Simulation summary

| Compound | Space group | Case | Method | Remark | Computed smallest direct gap [eV] | experimental value |
|---|---|---|---|---|---|---|
| Al₃Ga₂InSb₆ | Pm, monoclinic | - | DFT-LDA | - | 0.303 | - |
| fluorite CdF2 | Fm-3m | -3% uniaxial strain along [110] | GW (G0W0@PBE) | - | 6.101 | unstrained CdF2 (Fm-3m): smallest direct gap 8.7 eV |
| CdZnTe2 | P-4m2 | - | HSE06@PBE | - | 1.577 | - |
| ordered In₀.₅Ga₀.₅AlO₃ | Cm, monoclinic | +0.5% uniaxial strain along [001] | HSE06@PBE | - | 4.503 | - |
| tausonite (STO) | - | - | GW (G0W0@PBE) | - | 3.770 | smallest direct gap 3.75 eV (cubic perovskite) |
| AlIn₃Sc₂N₆ | Pm, monoclinic | -2% uniaxial strain along [100] | hybrid DFT (HSE06) | - | 2.915 | - |
| Cu₄Na₂S₃ | C2/m, monoclinic | +2.4% biaxial strain in the (010) plane | hybrid DFT (HSE06) | - | 0.606 | - |
| BAlN₂ | P3m1, trigonal | - | DFT-LDA | - | 5.459 | - |
| SnZrBa₂O₆ | Fm-3m, cubic | at 4 GPa | HSE06@PBE | - | 6.430 | BaZr0.5Sn0.5O3 (alloy, Pm-3m) at ambient pressure: band gap 4.2 eV (UV-vis diffuse reflectance at room temperature) |
| cubic cesium iodide | - | - | DFT (r2SCAN) | - | 4.578 | band gap 6.2 eV |
| CdHgZnS3 | P3m1 | +2% biaxial strain in the (0001) plane | GW (G0W0@PBE) | - | 0.889 | - |
| rock-salt RbCl | Fm-3m | on the lattice of KCl | HSE06@PBE | - | 6.587 | unstrained RbCl (Fm-3m): band gap 8.5 eV |
| ZnCa₂N₂ | I4/mmm, tetragonal | +2.4% uniaxial strain along [110] | HSE06@PBE | - | 1.970 | unstrained ZnCa2N2 (crystalline ZnCa2N2, I4/mmm): smallest direct gap 1.9 eV (powder) |
| Ga₃AsP₂O₁₂ | C2, monoclinic | +1.6% biaxial strain in the (100) plane, other dimensions held | HSE06@PBE | - | 5.987 | - |
| CsAgO | I4/mmm | at 2 GPa | WC | - | 1.359 | - |
| La₄O₃S₃ | P2/m, monoclinic | at 4.5 GPa | DFT (PBEsol) | - | 1.153 | - |
| PtSSe | - | sheet | DFT (PBEsol) | - | 1.641 | - |
| AlSc₅N₆ | P-6m2, hexagonal | - | WC | - | 1.391 | - |
| chalcopyrite silver aluminum telluride | - | - | HSE06@PBE | - | 1.994 | band gap 2.27 eV (chalcopyrite, direct) |
| ordered Ge₂.₅Si₀.₅N₄ | F-43m, cubic | +3% biaxial strain in the (111) plane, other dimensions held | DFT-LDA | - | 1.243 | - |
| LiOH | P4/nmm | -2.4% uniaxial strain along [110], other dimensions held | PBE0@PBE | - | 6.982 | - |
| wurtzite gallium antimonide | P6₃mc, hexagonal | - | DFT (PBEsol) | doubtful: the gap is so narrow that the bands may be crossed or inverted | 0.045 | GaSb (P63mc): band gap 0.84 eV (nanostructure, monochromated valence EELS onset) |
| SnSSe | P-3m1, trigonal | - | HSEsol | - | 1.572 | - |
| GaAlN2 | P3m1 | +2.25% biaxial strain in the (0001) plane | GW (G0W0@PBE) | - | 3.540 | - |